Crystal & Space group & Case & Functional & Remark & Result & experimental value \\
\hline
YCuOSe & P4/nmm & V on Cu's site & DD-RSH-CAM & - & charge-state transition level (2-/-) referenced to the VBM 2.96 eV; charge-state transition level (2-/-) under the CBM 0.05 eV & - \\
Au$_3$O$_6$Sc & P$\bar{1}$ & gold self-interstitial (Au$_{\mathrm{i}}$) & HSE & further charges may be stable & charge-state transition level (2+/3+) referenced to the VBM 0.53 eV; charge-state transition level (2+/3+) under the CBM 2.01 eV; charge-state transition level (+/2+) referenced to the VBM 0.88 eV; charge-state transition level (+/2+) under the CBM 1.66 eV; charge-state transition level (0/+) referenced to the VBM 1.08 eV; charge-state transition level (0/+) under the CBM 1.46 eV & - \\
pyrochlore yttrium dititanate & - & (100) facet, terminated by half a plane of Y$_2$Ti$_2$ over O & r²SCAN & - & filled surface-state level above E$_v$ 0.42 eV; tensile surface stress τ averaged over in-plane directions -1.3 N/m & - \\
BaSrPd2P2 & P-3m1 & (10-10) surface, ending in half a plane of BaSr over PdP & r²SCAN & - & tensile surface stress τ averaged over in-plane directions 0.5 N/m & - \\
Nb$_2$O$_9$Sr$_4$ & P6$_3$/m & fluorine on the oxygen site (FO), 6h position, fractional coordinates 0.45, 0.04, 0.25 & r2SCAN with HSE06 band edges & - & emission bandwidth at 300 K for hole capture by a center of charge 0 0.74 eV & - \\
Br$_6$Cl$_2$Fe$_2$Ni & P$\bar{3}$ & - & HSE & - & theoretical band gap of the monolayer 2.67 eV & - \\
X1-lutetium orthosilicate & - & aluminum on the silicon site (AlSi) & r2SCAN with HSE06 band edges & further charges may be stable & emission linewidth at 300 K for electron capture by the 0 charge state 0.72 eV & - \\
CuOTeY & P4/nmm & (101) facet, terminated by Te over CuO & r²SCAN & - & filled surface-state level above E$_v$ 0.71 eV; tensile surface stress τ averaged over in-plane directions 0.4 N/m & - \\
Cu$_2$MoSe$_4$ & P$\bar{4}$2m & manganese on the copper site (MnCu) & r2SCAN+rVV10 with HSE06 band edges & - & number of unpaired electrons in the +1 charge state 5; number of unpaired electrons in the 0 charge state 4; number of unpaired electrons in the -1 charge state 3 & - \\
3C-SiC & F-43m & interstitial Pt & HSE & further charges may be stable & emission bandwidth at 300 K for hole capture by a center of charge 0 0.38 eV & - \\
BaMo$_2$O$_{12}$P$_3$ & R$\bar{3}$c & (10$\bar{1}$1) facet, terminated by Mo over O & r²SCAN & - & work function 4.7 eV & - \\
BBa$_2$BrO$_3$ & P$\bar{3}$m1 & vacant bromine site (VBr) & HSE & - & charge-state transition level (0/+) referenced to the VBM 3.26 eV; charge-state transition level (0/+) under the CBM 1.63 eV; charge-state transition level (-/0) referenced to the VBM 4.35 eV; charge-state transition level (-/0) under the CBM 0.54 eV & - \\
C10H12CdN4O4 & P-1 & (010) surface, ending in H over C, 2 H and C & r2SCAN+rVV10 & - & tensile surface stress τ averaged over in-plane directions 0.1 N/m & - \\
rutile germanium oxide & P4$_2$/mnm & nitrogen–hydrogen complex (N$_{\mathrm{O}}$–H$_{\mathrm{i}}$) & PBE0 & N_O–H_i(+6) can rearrange into a lower defect; N_O–H_i(+6) may not be converged; the host may rearrange around N_O–H_i(+6); N_O(+5) can rearrange into a lower defect; N_O(+5) may not be converged; the host may rearrange around N_O(+5) & pairing energy for N$_{\mathrm{O}}^{5+}$ + H$_{\mathrm{i}}^{+}$ -> (N$_{\mathrm{O}}$–H$_{\mathrm{i}}$)$^{6+}$ (positive means attraction) -1.11 eV & - \\
monoclinic hafnium dioxide & - & migration of the hafnium vacancy, net charge -4 & CCSD(T) embedded in RPA+ & not checked against measurements & E$_m$ (second-shortest jump, 3.42 Å) 3.21 eV & - \\
Mg$_2$N$_2$Zn & I4/mmm & oxygen on the nitrogen site (ON) & r2SCAN with HSE06 band edges & further charges may be stable & charge-state transition level (0/+) under the CBM 0.04 eV & - \\
TlNbOBr4 & C2 & neutral Tl vacancy, Tl-rich & r2SCAN+rVV10 & - & formation energy 2.6 eV & - \\
BiS$_3$Sb & Pnma & (103) facet, terminated by S over S, S, BiSb (out of BiSbS) and BiSbS, from the bulk band edges & r2SCAN+rVV10 & - & IP 5.6 eV & - \\
wolframite-type magnesium tungsten oxide & P2/c & chlorine on the oxygen site (ClO), 4g (0.28, 0.39, 0.06) & r2SCAN with HSE06 band edges & further charges may be stable & charge-state transition level (0/+) referenced to the VBM 3.75 eV; charge-state transition level (0/+) under the CBM 1.10 eV & - \\
strontium metatantalate & C2/m & (10$\bar{1}$) facet, terminated by O over O and Ta, from the bulk band edges & HSE & - & IP 8.1 eV & - \\
CuPSe$_5$Ti & P$\bar{1}$ & copper self-interstitial (Cu$_{\mathrm{i}}$) & r2SCAN+rVV10 with HSE06 band edges & - & number of unpaired electrons in the +1 charge state 0.00; number of unpaired electrons in the 0 charge state 1 & - \\
zinc hexafluorostannate & R$\bar{3}$ & - & r²SCAN & - & average volume per atom 13 Å^3/atom & volume = 13.55 Å³/atom (diffraction) \\
titania(B) & C2/m & oxygen self-interstitial (O$_{\mathrm{i}}$), growth conditions giving the lowest defect formation energy & r2SCAN with HSE06 band edges & - & formation energy E$_f$ of the defect with charge +3 for a Fermi level at the top of the valence band -1.37 eV; formation energy E$_f$ of the defect with charge +2 for a Fermi level at the top of the valence band -0.61 eV; formation energy E$_f$ of the defect with charge +1 for a Fermi level at the top of the valence band 0.78 eV; formation energy E$_f$ of the defect with charge 0 for a Fermi level at the top of the valence band 2.40 eV; formation energy E$_f$ of the defect with charge -1 for a Fermi level at the top of the valence band 5.81 eV; formation energy E$_f$ of the defect with charge -2 for a Fermi level at the top of the valence band 7.99 eV & - \\
alpha-gallia & - & (0001) facet, terminated by Ga over 3 O, from the bulk band edges & HSE & - & E$_{vac}$ − E$_{CBM}$ 3.1 eV & Ga2O3 (C2/m): electron affinity = 4 eV (approximate) \\
LuNaP$_2$S$_6$ & P$\bar{1}$ & (011) facet, terminated by S over Na, from the bulk band edges & HSE & - & E$_{vac}$ − E$_{CBM}$ 2.9 eV & - \\
AgGeSiP3 & Cm & interstitial H & r2SCAN with HSE06 band edges & further charges may be stable & charge-state transition level (-/+) referenced to the VBM 0.20 eV; charge-state transition level (-/+) under the CBM 0.11 eV & - \\
yttrium sesquisulfide & Pnma & hafnium on the yttrium site (HfY), Wyckoff 4c, x = 0.01, y = 0.25, z = 0.19, in the chemical potential limit that most favors the defect & r2SCAN with HSE06 band edges & - & formation energy E$_f$ of the defect with charge +1 for a Fermi level at the top of the valence band -1.35 eV; formation energy E$_f$ of the defect with charge 0 for a Fermi level at the top of the valence band 0.08 eV & - \\
monoclinic zirconium oxide & - & calcium–lanthanum complex (CaZr–LaZr) & PBE0 & the host may rearrange around Ca_Zr–La_Zr(+2); the host may rearrange around Ca_Zr(0); the host may rearrange around La_Zr(+2) & pairing energy for Ca$_{\mathrm{Zr}}^{0}$ + La$_{\mathrm{Zr}}^{2+}$ -> (Ca$_{\mathrm{Zr}}$–La$_{\mathrm{Zr}}$)$^{2+}$ (positive means attraction) 0.81 eV & - \\
Ruddlesden-Popper distrontium stannate & I4/mmm & nitrogen on the oxygen site (NO), direct coordinates 0 0.5 0, Wyckoff symbol 4c & r2SCAN with HSE06 band edges & further charges may be stable & number of unpaired electrons in the +3 charge state 2; number of unpaired electrons in the +2 charge state 1; number of unpaired electrons in the 0 charge state 1; number of unpaired electrons in the -1 charge state 0.00 & - \\
AgInSTe & Cc & fluorine on the sulfur site (FS) & HSE & further charges may be stable & charge-state transition level (-/+) referenced to the VBM 1.09 eV; charge-state transition level (-/+) under the CBM 0.06 eV & - \\
As$_2$GeSe$_4$ & R$\bar{3}$m & (10$\bar{1}$7) facet, terminated by Se over GeAs$_2$Se$_2$, from the bulk band edges & r2SCAN+rVV10 & - & E$_{vac}$ − E$_{CBM}$ 4.2 eV & - \\
cubic Y2O3 & Ia-3 & Ge on Y's site next to a vacancy of Y & HSE & - & pairing energy for Ge$_{\mathrm{Y}}^{+}$ + Va$_{\mathrm{Y}}^{3-}$ -> (Ge$_{\mathrm{Y}}$–Va$_{\mathrm{Y}}$)$^{2-}$ (positive means attraction) 1.28 eV & - \\